GeHKO2 [No. 63] was studied in r²SCAN, where its mean atomic volume equals 17 A^3/atom.

Ca5Ga4Pb [No. 123] was studied in HISS+SOC, where its mean atomic volume equals 26 A^3/atom.

Within r²SCAN, CoFeGeMo [No. 216] is found to have a mean atomic volume of 13 A^3/atom.

ScAsS4 [I-4] was studied in LDA, where its mean atomic volume equals 22 A^3/atom.

Within r²SCAN, S2SeSn5Te2 [No. 166] (at 6 GPa) is found to have a mean atomic volume of 25 A^3/atom.

Within AM05, Sn2Te [No. 194] is found to have a mean atomic volume of 30 A^3/atom.

Within r²SCAN, CaFe2Si2 [No. 139] ([001] axis strained uniaxially by -2%) (remark: doubtful) is found to have a mean atomic volume of 16 A^3/atom.

Within r²SCAN, Br6K2LiSc [No. 87] ((001)-plane biaxial strain: -0.75%) is found to have a mean atomic volume of 29 A^3/atom.

Within SevenNet-0 (machine-learned potential), Al3AuO6 [No. 2] is found to have a mean atomic volume of 10 A^3/atom.

GaMgRu [No. 63] was studied in PET-OMat-S (machine-learned potential), where its mean atomic volume equals 16 A^3/atom.

Within PET-OMat-S (machine-learned potential), BiLa2Te [No. 47] is found to have a mean atomic volume of 36 A^3/atom.

Within r²SCAN, AlAs3B2 [No. 186] is found to have a mean atomic volume of 17 A^3/atom.

CsKOsO4 [I-4] was studied in SOGGA11-X, where its mean atomic volume equals 26 A^3/atom.

NiTa7 [No. 229] was studied in EAM (force field), where its mean atomic volume equals 17 A^3/atom.

Within HSE06, Rh2Au4In7Sn [Pm] is found to have a mean atomic volume of 22 A^3/atom.

Sc2IrCoGa4 [Amm2] was studied in MACE-MPA-0 (machine-learned potential), where its mean atomic volume equals 16 A^3/atom.

Mg2Pt3Zr2 [No. 166] was studied in PET-OMat-S (machine-learned potential), where its mean atomic volume equals 19 A^3/atom.

Within LDA, AlAsIn3N3 [No. 6] is found to have a mean atomic volume of 16 A^3/atom.

Within rVV10, C2H8CdI2N4S2 [No. 14] is found to have a mean atomic volume of 15 A^3/atom. Experimentally, it has a volume of 15.94 Å³/atom (293 K, diffraction).

cubic perovskite SRO was studied in r²SCAN, where its mean atomic volume equals 12 A^3/atom. Measurements on SrRuO3 (Pnma) find a volume of 12.08 Å³/atom (diffraction).

CuNi3Rh3 [No. 8] was studied in SevenNet-l3i5 (machine-learned potential), where its mean atomic volume equals 13 A^3/atom.

Within r2SCAN+D3(BJ), CH7F5N6O2S [P-1] is found to have a mean atomic volume of 9 A^3/atom. In experiments on it, the volume is 10.11 Å³/atom (293 K, diffraction).

In2S2Se [No. 166] was studied in r2SCAN+D3(BJ), where its mean atomic volume equals 23 A^3/atom.

Within rigid-ion Morse (force field), BaMgO2 [No. 129] is found to have a mean atomic volume of 15 A^3/atom.

Within r²SCAN, HgMg2SeTe3Zn [No. 25] is found to have a mean atomic volume of 31 A^3/atom.

Co8Rh3 [C2/m] was studied in SevenNet-0 (machine-learned potential), where its mean atomic volume equals 12 A^3/atom.

Within PBEsol, S2SeSn4Te [No. 160] is found to have a mean atomic volume of 26 A^3/atom.

Within PBEsol, AlGaLa4Ru4 [No. 5] ((100)-plane biaxial strain: +2.4%) is found to have a mean atomic volume of 22 A^3/atom.

CuGa4Ir3La2 [No. 115] ((110)-plane biaxial strain: -2%) was studied in PET-OMAD-S (machine-learned potential), where its mean atomic volume equals 18 A^3/atom.

Within rVV10, C6H4ClNO [No. 4] is found to have a mean atomic volume of 11 A^3/atom.

C6H5FN2 [No. 2] (at 1.5 GPa) was studied in rVV10, where its mean atomic volume equals 9 A^3/atom.

Within SevenNet-0 (machine-learned potential), MgGa2SiN4 [I-42m] is found to have a mean atomic volume of 11 A^3/atom.